PBEsol run on Al (aluminum) (R-3m) finished: V/N = 23 Å^3/atom; vs measured: Al (Fm-3m): volume = 16.60 Å³/atom (diffraction)
PBEsol run on Fe3Au5 (P2/m) (remark: not the ground state) finished: V/N = 15 Å^3/atom
PBEsol run on WTi2Mo2C5 (R3m), -3.6% biaxial strain in the (0001) plane finished: V/N = 10 Å^3/atom
PBEsol run on Li3PrBi2 (P-3m1) finished: V/N = 23 Å^3/atom; vs measured: volume = 23.38 Å³/atom (200 K, diffraction)
PBEsol run on WPd3Cu2 (P4/mmm), -2% equibiaxial strain in (001) finished: V/N = 13 Å^3/atom
r2SCAN+rVV10 run on TiWInC (P63mc) finished: V/N = 14 Å^3/atom
PET-OMat-S (machine-learned potential) run on MgAu2Ga (P63/mmc) finished: V/N = 19 Å^3/atom; vs measured: volume = 17.91 Å³/atom (297 K, diffraction)
r2SCAN run on CrCo7 (P4/mmm) (remark: doubtful) finished: V/N = 11 Å^3/atom
HSE06 run on Ca6Cr2O (Fm-3m) (remark: not the ground state) finished: V/N = 29 Å^3/atom
r2SCAN+D3(BJ) run on C4H8CuN2O4 (P21/c) finished: V/N = 8 Å^3/atom; vs measured: volume = 8.43 Å³/atom (298 K, diffraction)
PBEsol run on MoTiCSi (R3m), at a pressure of 3 GPa finished: V/N = 13 Å^3/atom
SevenNet-l3i5 (machine-learned potential) run on Ni3AuCu2Sn2 (Amm2), +3% [001] uniaxial strain finished: V/N = 15 Å^3/atom
LDA run on δ-potassium hexafluoroaluminate, initial space group: Immm finished: V/N = 15 Å^3/atom
PBEsol run on BeTe (P42/mnm) finished: V/N = 23 Å^3/atom
AM05 run on KGaTe2 (I-42d) finished: V/N = 37 Å^3/atom
r2SCAN+D3(BJ) run on TaW2S2Se4 (P3m1) finished: V/N = 21 Å^3/atom
r2SCAN run on Ni3P-type Ta3Ge finished: V/N = 17 Å^3/atom
r2SCAN+D3(BJ) run on C8H18N2O4 (C2/m), at a pressure of 3 GPa finished: V/N = 7 Å^3/atom; vs measured: C8H18N2O4 (C2/m) at ambient pressure: volume = 8.38 Å³/atom (298 K, diffraction)
HSE06 run on Ba2LaAcO4Br2 (Amm2) finished: V/N = 25 Å^3/atom
vdW-DF3-opt1 run on Sc2AuAl (P4/mmm) finished: V/N = 19 Å^3/atom
CHGNet 0.3.0 (machine-learned potential) run on Ca2Cu6P5 (I4/mmm), -2.4% equibiaxial strain in (001) finished: V/N = 15 Å^3/atom
SevenNet-l3i5 (machine-learned potential) run on MgZnS2 (P-4m2), +1.5% equibiaxial strain in (001) finished: V/N = 22 Å^3/atom
HSE06 run on Au4Pd4Ge (I4/mmm) finished: V/N = 16 Å^3/atom
HSE06 run on Sc2Re2BC2 (P1) finished: V/N = 13 Å^3/atom